Simulation summary

Task: estimate the r2SCAN+rVV10 result for cubic Cu3Sb4Sc3 in I-43d, #220.
Answer: calculated VBM–CBM gap 0.4 eV

Task: estimate the an optimally tuned hybrid with spin-orbit coupling result for orthorhombic Br2I2Th in Imma, #74.
Answer: calculated VBM–CBM gap 4.1 eV

Task: estimate the HSE06 result for orthorhombic Br6CsInSn2 in Pmc21, #26.
Answer: calculated VBM–CBM gap 1.9 eV

Task: estimate the r2SCAN+D4 result for Cl2O4 in P21.
Answer: calculated VBM–CBM gap 3.2 eV

Task: estimate the G0W0 with spin-orbit coupling result for monoclinic Ca2I2O7 in C2/m, #12.
Answer: calculated VBM–CBM gap 5.0 eV

Q: What does rev-vdW-DF2 give for rhombohedral AlO3Sb in R-3, #148?
A: The calculated VBM–CBM gap is 2.9 eV.

Q: What does HSE06 give for tetragonal BaCaO4Ti in I-4, #82?
A: The calculated VBM–CBM gap is 5.9 eV.

Task: estimate the HSE06 result for tetragonal Br2K4O in I4/mmm, #139.
Answer: calculated VBM–CBM gap 2.2 eV

Q: What does G0W0 with spin-orbit coupling give for Fr2NaLuCl6 in Fm-3m?
A: The calculated VBM–CBM gap is 8.2 eV.

Q: What does GW (G₀W₀@r2SCAN) give for rhombohedral ordered TlBr0.5Cl0.5 in R-3m, #166 (start: r²SCAN)?
A: The calculated VBM–CBM gap is 3.9 eV.

Task: estimate the DD-r2SCANH with spin-orbit coupling result for Cs2Ag2ZrTe4 in C222.
Answer: calculated VBM–CBM gap 2.4 eV

Task: estimate the HSE06 result for orthorhombic Ba3GaSb3 in Pnma, #62.
Answer: calculated VBM–CBM gap 0.8 eV

Task: estimate the r2SCAN+rVV10 result for tetragonal I4Li2Pb in I4/mmm, #139.
Answer: calculated VBM–CBM gap 2.0 eV

Q: What does HSE06 give for Tl4SnSe2S2 in P-1?
A: The calculated VBM–CBM gap is 1.8 eV.

Q: What does HSE06 give for triclinic CuO8W2Y in P-1, #2?
A: The calculated VBM–CBM gap is 2.4 eV.

Q: What does HSE06 give for trigonal Pd2Se3Tl in P-3m1, #164?
A: The calculated VBM–CBM gap is 0.1 eV.

Task: estimate the r2SCAN+rVV10 result for monoclinic B3ClO4 in P21, #4.
Answer: calculated VBM–CBM gap 6.9 eV

Experiment gives Al0.2Ga0.8As (alloy, F-43m) a band gap of 1.76 eV (film, low temperature, -400 mV bias, photocurrent onset).
Task: estimate the r2SCAN result for Ga4AlAs5 in I-4.
Answer: calculated VBM–CBM gap 1.3 eV

Q: What does HSE06 give for Mg3ZnO3F2 in P3m1?
A: The calculated VBM–CBM gap is 5.4 eV.

Task: estimate the r2SCAN+rVV10 result for trigonal Cl3H4NV in P-3, #147.
Answer: calculated VBM–CBM gap 2.6 eV

Task: estimate the HSE06 result for cubic BiIrTe in P213, #198.
Answer: calculated VBM–CBM gap 1.0 eV

Q: What does DD-r2SCANH with spin-orbit coupling give for NaLaTiO4 in Ama2?
A: The calculated VBM–CBM gap is 7.0 eV.

When BiO2 (C2/c) is measured, the band gap is 2.0 eV (powder).
Task: estimate the HSE06 result for tetragonal bismuth tetroxide in P42/mnm, #136.
Answer: calculated VBM–CBM gap 0.0 eV

Q: What does HSE06 give for tetragonal F4HgPb in I41/amd, #141?
A: The calculated VBM–CBM gap is 4.0 eV.